Simulation summary

At the PBE+D3(BJ) level, BP (Fmm2) shows a density of states within about 0.2 eV of the Fermi energy of 0.030 states/eV per atom and an energy difference ΔE with respect to the wurtzite phase of 479.3 meV per atom.
According to DFT (PBEsol), AgGaSSe (R3m) has a computed bandgap energy of 0.0 eV. In the lab, AgGaSSe (alloy, I-42d) shows a band gap of 2.33 eV (nanostructure, UV-vis absorption edge extrapolation).
According to rev-vdW-DF2, W2Mo2STe7 (Pm) (remark: doubtful) has an electron effective mass of 0.57 m0.
According to SevenNet-l3i5 (machine-learned potential), Be2ZnCl6 (C222) has a volume per atom of 29 Å^3/atom.
According to DFT (PBE), ZrSi (Fm-3m) has a bulk modulus of 114 GPa.
At the DFT (PBE) level, Nb2CN (Pmmm) shows a longest center-to-vertex distance in the C coordination polyhedron of 2.233 Å.
At the MACE-MPA-0+D3(BJ) (machine-learned potential) level, CsScHf2O6 (Amm2) shows a lowest optical-branch frequency at the BZ center (negative for an imaginary mode) of 87.14 cm-1.
According to r²SCAN+rVV10, WReS2Te2 (P-6m2) has a density of states within about 0.2 eV of the Fermi energy of 0.274 states/eV per atom.
According to r2SCAN meta-GGA, Sn3Si4C3Ge4 (R3m) has a density of states within about 0.4 eV of the Fermi energy of 0.250 states/eV per atom.
According to HSE06@PBE, GaAl2Sb3 (Imm2) has a computed bandgap energy of 1.3 eV.
According to DFT-LDA, Na5AlSe2S2 (P21) has a computed bandgap energy of 2.1 eV.
At the rev-vdW-DF2 level, Ge4SSe2Te (Pm) (-1% [100] uniaxial strain) shows a volume per atom of 24 Å^3/atom.